First-principles data

With r²SCAN, we obtain for the (111) surface of GdNiSi2 (space group Cmcm) an E_vac − EF of 4.14 eV.

With GGA-PBEsol, we obtain for Cu3IrMg2(01-12) surface (space group R-3m, rhombohedral) an E_vac − EF of 4.14 eV.

Calculations on Al2Ca3Ge3O12 garnet with r²SCAN yield an enthalpy of formation of -2.78 eV per atom.

With HSE, we obtain for BiAlB2O6 (space group R-3, rhombohedral) a calculated lowest direct bandgap of 5.83 eV and a calculated band gap with SOC of 4.50 eV.

With r²SCAN, we obtain for Rb2Mo3O10 (space group C2/c) an electron polaron level below the CBM of 1.81 eV and an electron self-trapping energy of 0.81 eV.

With r²SCAN, we obtain for the (100) surface of NbRuB3 (space group Cmcm) (remark: on (100), with the saddle 0.71 eV below the gas) a r2SCAN H2O(g) dissociative chemisorption barrier of 0.00 eV.

With r²SCAN+U, we obtain for V2MnBaLi2O8 (space group P-3, trigonal) (remark: the magnetic order is undecided) a maximum local magnetic moment of 4.22 Bohr magnetons, a magnetization of 0.00 T and an energy gain of the FM state over the most stable alternative spin configuration of 0.0 meV per magnetic atom.

Calculations on Cu3Ir (space group Pnma, orthorhombic) with r²SCAN yield a magnetic moment of 0.00 μB per atom.

With r²SCAN+rVV10, we obtain for FeTaP (space group Pnma, orthorhombic) a Wulff shape elongation of 1.02, a flatness of the Wulff construction of 1, a percentage of total facet area from the dominant form in the equilibrium morphology of 38 %, a mean surface energy of the equilibrium morphology of 2.898 J/m², a 5 nm particle formation energy of -0.482 eV per atom and an equilibrium morphology sphericity of 0.95.

With revTPSS, we obtain for C15 YIr2 (space group Fd-3m) a volume per atom of 17.6 Å³ per atom. In experiments on it, the volume is 17.75 Å³/atom (diffraction).

With r²SCAN+rVV10, we obtain for Sr4As2O (space group I4/mmm, tetragonal) a bulk modulus B of 53 GPa.

Calculations on FeMn4Ge3(0001) surface (space group P-31m, trigonal) with BEEF-vdW, on RPBE's structures yield an energy of adsorption Ead of oxygen at the BEEF-vdW level of -0.53 eV.

With the study of a defect in HSE06 (with r²SCAN's lattice and size correction), we obtain for interstitial C in Mg3BN3 (space group P4/mmm) a depth of the defect donor level from the conduction band edge (HSE06 hybrid functional) of 0.26 eV and a HSE06-calculated depth ΔE of the deepest defect level from the closer of Ec and Ev of 0.26 eV.

With r²SCAN, we obtain for a neutral missing O atom in NbTiYO6 (space group P21/c, monoclinic) (O-rich) a defect formation energy of 5.95 eV.

Calculations on ScPdSi (space group Pnma) with r²SCAN+rVV10 yield a density ρ of 6.06 g/cm³, an energy relative to competing phases of -24 meV per atom, a crystal binding energy relative to isolated atoms of 5.51 eV per atom and a DOS at the Fermi level of 0.52 per eV per atom.

With r²SCAN+rVV10, we obtain for CrB-type titanium monoboride a magnetic moment of 0.00 μB per atom.